Computed values

MACE-MPA-0 (machine-learned potential) run on Na [Im-3m], -1.5% biaxial strain in the (111) plane finished: average volume per atom = 35.8 Å³ per atom; vs expt.: unstrained Na (Im-3m): volume 37.98 Å³/atom (78 K, diffraction)
r2SCAN+D3(BJ) run on H1 Rb1 S1 [I4/m] (remark: without LO-TO splitting) finished: highest phonon wavenumber at q = 0 (without LO–TO splitting) = 2489 1/cm
r²SCAN run on Zr2CAs [R3m] finished: crystal density = 6.770 g/cm^3, mean nearest-neighbor separation = 2.459 Å, unit-cell edge length a = 3.478 Å, lattice parameter c = 18.93 Å, mean Zr-site bond distance (CN = 3) = 2.373 Å
DFT-LDA run on NiAg4 [I4/m] (remark: doubtful: it includes the strain energy of another functional's geometry) finished: ΔHf = 0.16 eV per atom
r²SCAN run on As1 Ga6 N5 [P31m] finished: ΔHf = -0.46 eV per atom
DFT-LDA run on AlGa2PSb2 [I-4m2] finished: transverse elastic wave velocity in the polycrystal = 2.781 km/s, elastic-constant Debye temperature TD = 314.2 K
optB88-vdW run on Co8 Pt1 Rh1 [P4/m] finished: total magnetic moment per atom = 1.45 μB/atom
GGA-PBEsol run on Ag1 Au1 Zr6 [Pm-3] finished: ΔHf = -0.23 eV per atom
r²SCAN run on Bi1 I1 Pb2 [R-3m] finished: elastic constant C44 = 21.72 GPa, VRH Poisson's ratio = 0.281, longitudinal wave velocity of the polycrystalline aggregate = 2.531 km/s, transverse elastic wave velocity in the polycrystal = 1.398 km/s, elastic-constant Debye temperature TD = 138.4 K
HSE run on Bi1 Lu1 O4 [C2/c], on the lattice of ScBiO4 finished: mean nearest-neighbor separation = 2.032 Å, mean Lu-site bond distance (CN = 6) = 2.244 Å
PET-MAD-S 1.6 (machine-learned potential) run on Ba1 I1 Se1 [Immm], on the lattice of BaTeI (remark: without LO-TO splitting) finished: highest phonon wavenumber at q = 0 (without LO–TO splitting) = 280 1/cm
PET-OMat-S+D3(BJ) (machine-learned potential) run on Hg1 Mg2 Se5 Zn2 [R3m] finished: bulk modulus = 53 GPa
DFT-LDA run on tetragonal TaNi3 finished: average volume per atom = 11.6 Å³ per atom; vs expt.: volume 12.26 Å³/atom (diffraction)
GGA-PBEsol run on Hf2Nb3N4 [P-3m1] finished: ΔHf = -1.41 eV per atom
GGA-PBEsol run on Bi1 Lu2 O6 P1 [R3m] (remark: doubtful: two programs disagree under PBEsol) finished: average volume per atom = 16.4 Å³ per atom
r²SCAN run on Ag1 Ni4 [R-3m] finished: average volume per atom = 12.0 Å³ per atom